As₂ZrO₅ (Cmc2₁)
functional: DFT (r2SCAN)
remark: without LO-TO splitting
maximum zone-center phonon frequency (no LO-TO splitting): 806 1/cm

PtNbSe₄ (P2/m)
functional: GFN1-xTB (tight binding)
remark: without LO-TO splitting
maximum zone-center phonon frequency (no LO-TO splitting): 207 1/cm

AgCNS (R3m)
functional: DFT (r2SCAN)
remark: without LO-TO splitting
maximum zone-center phonon frequency (no LO-TO splitting): 2204 1/cm
observed: AgCNS (C2/c): highest zone-centre phonon 2150 cm⁻¹ (powder, Raman)

Tb₂B (R-3m)
functional: DFT (PBEsol)
remark: without LO-TO splitting
maximum zone-center phonon frequency (no LO-TO splitting): 365 1/cm

CaPd₂Ga₃ (P6/mmm)
functional: DFT (PBEsol)
remark: without LO-TO splitting
maximum zone-center phonon frequency (no LO-TO splitting): 264 1/cm

CaSn₂O₅ (C2/c)
functional: DFT (r2SCAN)
remark: without LO-TO splitting
maximum zone-center phonon frequency (no LO-TO splitting): 789 1/cm

Ba₂LaTaSe₆ (R-3)
functional: vdW-DF2
remark: without LO-TO splitting
maximum zone-center phonon frequency (no LO-TO splitting): 227 1/cm

Al5As2P3 (R3m)
functional: DFT (r2SCAN)
remark: without LO-TO splitting
maximum zone-center phonon frequency (no LO-TO splitting): 464 1/cm